Within MS2, ZrSi (space group F-43m) (at 12 GPa) is found to have an average v_F of 2.122 10⁵ m/s.
Al2 Co1 Ir1 (space group P4/mmm, tetragonal) was studied in PBEsol (remark: doubtful), where its average v_F equals 3.765 10⁵ m/s.
Within r2SCAN, Ga1 In3 (space group Cmmm, orthorhombic) (-4.5% biaxial strain in the (100) plane, other dimensions held) (remark: doubtful) is found to have an average v_F of 11.99 10⁵ m/s and a ΔE vs. the undeformed cell of 38.33 meV per atom.
Na1 Pb3 (space group Pm-3m, cubic) was studied in PBEsol (remark: doubtful), where its average v_F equals 5.996 10⁵ m/s.
TiNbN2 (space group P4/mmm) was studied in LAK (remark: doubtful), where its average v_F equals 7.843 10⁵ m/s.
In1 Sb1 (space group Pmmn, orthorhombic) (-2.25% uniaxial strain along [100]) was studied in LAK (remark: doubtful), where its average v_F equals 11.56 10⁵ m/s.
Within r2SCAN, Pb3 Y1 (space group Pm-3m, cubic) (remark: doubtful) is found to have an average v_F of 6.387 10⁵ m/s.
Ni1 Sc1 (space group Pm-3m, cubic) (+3% biaxial strain in the (001) plane, other dimensions held) was studied in r2SCAN, where its average v_F equals 6.222 10⁵ m/s, its ΔE vs. the undeformed cell equals 20.83 meV per atom and its average in-plane stress (tensile positive) equals 6.899 GPa.
Within rVV10, In2 N1 P1 (space group P-6m2, hexagonal) is found to have an average v_F of 2.243 10⁵ m/s.
Hf1 Si2 Ti1 (space group Cmmm, orthorhombic) was studied in PBE (remark: doubtful), where its average v_F equals 3.920 10⁵ m/s.
Al3 Co1 (space group Pm-3m, cubic) (-2.4% uniaxial strain along [111]) was studied in LDA (remark: doubtful), where its average v_F equals 5.520 10⁵ m/s.
Measurements on CoFe0.5Al0.5 (Pm-3m) find an ordered moment of 2.68 μB (film, 10 nm, for Fe, 300 K, XMCD sum rules). Within PBE+D2, L21 Co2FeAl is found to have an average v_F of 6.196 10⁵ m/s and a maximum site-projected spin moment of 2.743 μB.
Within LDA (VWN), Ga3 Li1 (space group Pm-3m, cubic) (remark: doubtful) is found to have an average v_F of 12.31 10⁵ m/s.
Within r2SCAN, Ge1 Ru2 Si1 (space group P4/mmm, tetragonal) (+2% biaxial strain in the (110) plane, other dimensions held) (remark: doubtful) is found to have an average v_F of 7.947 10⁵ m/s.
Ag1 Ti2 (space group I4/mmm, tetragonal) was studied in PBE, where its average v_F equals 3.127 10⁵ m/s.
Within r2SCAN, Au3 Cu1 (space group Pm-3m, cubic) (+1% uniaxial strain along [001]) is found to have an average v_F of 8.983 10⁵ m/s, a ΔE vs. the undeformed cell of 0.294 meV per atom and an applied uniaxial stress (σ > 0 for tension) of 0.647 GPa.
Within PBE, B2 HfCo (space group Pm-3m, cubic) is found to have an average v_F of 4.211 10⁵ m/s and a maximum site-projected spin moment of 1.057 μB.
Within PW91, B2 LiAu (remark: doubtful) is found to have an average v_F of 9.912 10⁵ m/s.
Pt1 Zn1 (space group P63/mmc, hexagonal) was studied in revPBE+SOC (remark: doubtful), where its average v_F equals 4.980 10⁵ m/s.
Within SCAN, Au3 Mg1 (space group Pm-3m, cubic) (remark: doubtful) is found to have an average v_F of 10.49 10⁵ m/s.
Within r2SCAN, B2 CaPd (remark: doubtful) is found to have an average v_F of 7.207 10⁵ m/s.
B2 IrAl was studied in PBEsol, where its average v_F equals 4.584 10⁵ m/s, its arithmetic mean of the Voigt and Reuss shear moduli equals 100.3 GPa, its Young's modulus (Voigt–Reuss–Hill average) equals 265.5 GPa, its elastic constant C11 equals 331.5 GPa, its elastic constant C12 equals 208.6 GPa and its elastic constant C44 equals 139.4 GPa.
Eu1 Mg1 (space group Pm-3m, cubic) (-2% uniaxial strain along [001]) was studied in r2SCAN, where its average v_F equals 2.570 10⁵ m/s and its maximum site-projected spin moment equals 6.564 μB.
GaAlNSb (space group P3m1) was studied in LDA (remark: doubtful), where its average v_F equals 5.409 10⁵ m/s.
Within rev-vdW-DF2, Cu1 Ge1 O2 (space group P4mm, tetragonal) (at 1 GPa) (remark: doubtful: two programs disagree under rev-vdW-DF2) is found to have an average v_F of 4.140 10⁵ m/s.
In the lab, Mn1 Te1 (P63/mmc) shows an ordered moment of 4.62 μB (for Mn, at 2 K, by neutron diffraction, on a single crystal). Mn1 Te1 (space group P63/mmc, hexagonal) was studied in PBEsol, where its average v_F equals 3.235 10⁵ m/s and its maximum site-projected spin moment equals 3.573 μB.
Within r2SCAN+rVV10, ZrN (space group P63/mmc) (remark: doubtful) is found to have an average v_F of 4.632 10⁵ m/s.
Within LAK, SnTe (space group R-3m) (on the lattice of GeTe) is found to have an average v_F of 6.936 10⁵ m/s.
Al1 Cu2 Sn1 (space group P-6m2, hexagonal) was studied in LDA, where its average v_F equals 10.87 10⁵ m/s.
NbRu (space group P4/mmm) (at 5 GPa) was studied in vdW-DF-C09, where its average v_F equals 4.775 10⁵ m/s.
α-CoI2 (space group P-3m1) was studied in rVV10 (remark: not the ground state), where its average v_F equals 1.129 10⁵ m/s, its spin polarization near E_F equals -14.09 % and its maximum site-projected spin moment equals 2.308 μB.
Within WC, ZrS2 (space group Fm-3m) is found to have an average v_F of 3.480 10⁵ m/s.